At the HISS level, EuPt [P63/mmc, #194] shows a density of states within about 0.2 eV of the Fermi energy of 0.267 states/eV per atom, a spin polarization ratio near the Fermi energy of 16.56 %, a G_VRH of 26.89 GPa, an aggregate Young's modulus Y (VRH) of 70.62 GPa, an elastic stiffness constant C11 of 88.45 GPa and an elastic stiffness constant C12 of 42.90 GPa.

According to rev-vdW-DF2, VSn2Se6 [C2/m, #12] (ε_[010] = +2%, uniaxial) has a density of states within about 0.2 eV of the Fermi energy of 0.575 states/eV per atom, a spin polarization ratio near the Fermi energy of 49.23 %, a highest spin moment of any atom of 0.928 Bohr magnetons, an E_strained − E_unstrained of 1.874 meV/atom and a σ (uniaxial, tension positive) of 1.182 GPa.

According to DFT (LDA), TiAl3-type Pd3In [I4/mmm] (-1% biaxial strain in the (001) plane) has a density of states within about 0.2 eV of the Fermi energy of 0.495 states/eV per atom and an average vF of 5.444 10⁵ m/s.

According to DFT (LDA), A15 V3Ir [Pm-3n, #223] (+4.5% [110]/[001] shear strain) (remark: doubtful) has a density of states within about 0.2 eV of the Fermi energy of 0.726 states/eV per atom.

According to mBEEF, Lu3AlO [Pm-3m, #221] has a density of states within about 0.2 eV of the Fermi energy of 0.664 states/eV per atom.

According to DFT (LDA), Co4PtAl5 [P4/mmm] has a density of states within about 0.2 eV of the Fermi energy of 0.362 states/eV per atom.

According to MS-PBEl, Sc2FeAl4Ga2 [I4/mmm, #139] has a density of states within about 0.2 eV of the Fermi energy of 0.508 states/eV per atom.

At the DFT (r2SCAN) level, kagome iron monogermanide shows a density of states within about 0.2 eV of the Fermi energy of 0.527 states/eV per atom, a spin polarization ratio near the Fermi energy of 0.86 % and a highest spin moment of any atom of 2.367 Bohr magnetons. As measured, FeGe (P6/mmm) has an ordered moment of 1.5 μB (B35-type hexagonal kagome (CoSn type), single crystal, for Fe, neutron scattering).